triiron aluminide (Fe3Al) [Fm-3m, no. 225] | HSE06 hybrid DFT | N(E) within ~0.2 eV of E_F 0.602 states/eV per atom | near-E_F spin polarization -62.26 % | maximum site-projected spin moment 2.974 μB; vs experiment: ordered moment 1.46 μB (D03, for Fe, Fe1 site)
niobium dioxide (NbO2) [P-6m2, no. 187] | rev-vdW-DF2 | volume per atom 12 Å^3/atom; vs experiment: NbO2 (I41/a): volume 11.69 Å³/atom (diffraction)
GeSi13 [Cm] | GLLB-SC (remark: doubtful) | average electron effective mass 0.27 m₀
VMoNi4 [Pmmn, no. 59] | r2SCAN meta-GGA | a-axis length 3.603 Å | unit-cell edge length b 7.579 Å | lattice constant c 5.078 Å | crystallographic density D_x 9.140 g/cc | mean nearest-neighbour distance 2.507 Å